DFT results

* Sr₂TaNiS₅ (space group P2₁): r²SCAN volume 21 Å³ per atom
* Tl5Ca3Br12 (space group P-62m): r²SCAN+rVV10 volume 32 Å³ per atom
* TaIrZn₂ (space group Pmmn): r²SCAN volume 15 Å³ per atom
* Ca₂CuZn (space group Amm2): r²SCAN volume 25 Å³ per atom
* ZrNi3Si2 (space group P6/mmm): r²SCAN volume 13 Å³ per atom
* InBi₃ (space group C222): r²SCAN+rVV10 volume 31 Å³ per atom
* Ba₃SrMo₂O₉ (space group P3̄m1): r²SCAN+U volume 15 Å³ per atom
* UNpO₅ (space group C2/c): r²SCAN volume 16 Å³ per atom
* C₈H₁₆F₄O₂Te (space group P1̄): r²SCAN+rVV10 volume 9 Å³ per atom
* C16H12I2N4 (space group P21/c): r²SCAN+rVV10 volume 12 Å³ per atom
* TiZn₂Al (space group P4/mmm): r²SCAN volume 15 Å³ per atom
* TaAu₂Zn (space group P4/mmm): r²SCAN volume 16 Å³ per atom
* Y₆AuSe₂S₃ (space group C2/m): r²SCAN volume 23 Å³ per atom
* MgPd₇Sb₂As₂ (space group I4/mmm): r²SCAN volume 19 Å³ per atom
* Cu₃Co₄ZrO₁₂ (space group Immm): r²SCAN+U volume 9 Å³ per atom
* K2CuPu3O12 (space group P-1): r²SCAN+U volume 15 Å³ per atom
* TaSbO5 (space group P21/m): r²SCAN volume 17 Å³ per atom
* PbTiO3 (space group P2/c): r²SCAN volume 17 Å³ per atom; vs measured: PbTiO3 (P4mm): volume = 12.62 Å³/atom (298 K, diffraction)
* WSb₂O₆ (space group P1̄): r²SCAN volume 14 Å³ per atom; vs measured: volume = 14.04 Å³/atom (295 K, diffraction)
* TlPu₂O₆ (space group P3̄1m): r²SCAN volume 15 Å³ per atom
* Sc₆AlAs₂ (space group P6̄2m): r²SCAN volume 21 Å³ per atom
* Fe₂SbTe₃ (space group Pm): r²SCAN volume 21 Å³ per atom
* Ce₄US₁₀ (space group I4/m): r²SCAN volume 23 Å³ per atom
* Ca₂YPt (space group Amm2): r²SCAN volume 32 Å³ per atom
* Mg2RhZn6 (space group P42/mnm): r²SCAN volume 15 Å³ per atom
* Zr3Ni6Si2 (space group Im-3m): r²SCAN volume 14 Å³ per atom
* VNi₁₄Ga (space group P4/mmm): r²SCAN volume 11 Å³ per atom
* NaGdPdO3 (space group C2/m): r²SCAN volume 13 Å³ per atom
* LaYSb₂ (space group R3̄m): r²SCAN+rVV10 volume 32 Å³ per atom
* UCoB4 (space group Pbam): r²SCAN volume 10 Å³ per atom
* BaNiIn₄ (space group Pmma): r²SCAN volume 26 Å³ per atom
* CaRh₂Ga₃ (space group Cmcm): r²SCAN volume 18 Å³ per atom